With DFT (r2SCAN), we obtain for a melilite-type Ge2O7Sr2Zn(101) slab (terminated by O (out of GeO), with Sr, O, O, Ge (out of GeO) and O beneath, from the bulk band edges) an ionization energy of 6.23 eV. With DFT (r2SCAN), we obtain for a Ga3LaPd2(0001) slab (P6/mmm) (terminated by 3 Ga, with LaPd2 beneath and, on the other side, LaPd2-terminated, with 3 Ga beneath) a mean surface energy of 1.51 J/m² and a mean tensile surface stress averaged over directions of 1.9 N/m. Calculations on a random alloy of Gd0.875Ca0.125TiO3 (Pnma) with r2SCAN+U yield a formation energy of -3.54 eV per atom. With DFT (r2SCAN), we obtain for a CdNi2Pr2(100) slab (P4/mbm) (Pr-terminated, with Ni beneath) a tensile surface stress averaged over directions of 1.0 N/m. With r2SCAN+rVV10 with HSE06 band edges, we obtain for the Sb_{Sn} defect in As4Mg2SiSn (I-4) an emission width at 300 K (hole capture at charge 0) of 0.25 eV. With hybrid DFT (HSE06), we obtain for the Al_{Si}–P_{Si} center in Si (elemental silicon) a binding energy (positive if they attract) (Fermi level at the valence band's top) of 0.88 eV, a binding energy (positive if they attract) (Fermi level at mid-gap) of 0.88 eV, a binding energy (positive if they attract) (Fermi level at the conduction band's bottom) of 0.88 eV and a binding energy (positive if they attract) (between neutral defects) of 2.03 eV. With hybrid DFT (HSE06), we obtain for the O_{i} defect in monocalcium silicate-walstromite (remark: further charges may be stable) a transition level above valence band (+2/+1) of 0.49 eV, a transition level below conduction band (+2/+1) of 6.11 eV, a transition level above valence band (+1/0) of 1.08 eV, a transition level below conduction band (+1/0) of 5.52 eV, a transition level above valence band (0/-2) of 3.11 eV and a transition level below conduction band (0/-2) of 3.50 eV. Calculations on the Al_{C} defect in B4C (tetraboron carbide) (Cm) (2a (0.82, 0, 0.7)) with hybrid DFT (HSE06) yield a transition level above valence band (+1/0) of 2.20 eV and a transition level below conduction band (+1/0) of 1.59 eV. Calculations on Se vacancy in YCuSe2 (C2/m) (site 4i at 0.38 0 0.71) with r2SCAN with HSE06 band edges (remark: further charges may be stable) yield an emission width at 300 K (electron capture at charge +2) of 0.36 eV. With DFT (r2SCAN), we obtain for a Mn2U(100) slab (Fd-3m) (terminated by half a layer of U, with 2 Mn beneath) a moment within spheres of topmost atoms (U) of 2.72 μB and a moment within spheres of topmost atoms (Mn) of 3.54 μB. With DFT (r2SCAN), we obtain for Ba3SiO5 (tribarium silicate) (I4/mcm) a volume of 16.7 Å³ per atom. In the lab, Ba3SiO5 (I4/mcm) shows a volume of 16.62 Å³/atom (diffraction). Calculations on O on F's site in GaTeF (Pm) (site 1a at 0.7 0 0.79, in the growth that favours it most) with r2SCAN+rVV10 with HSE06 band edges yield a formation energy with Fermi level at valence band top (charge +1) of -0.03 eV, a formation energy with Fermi level at valence band top (charge 0) of 2.31 eV and a formation energy with Fermi level at valence band top (charge -1) of 3.39 eV.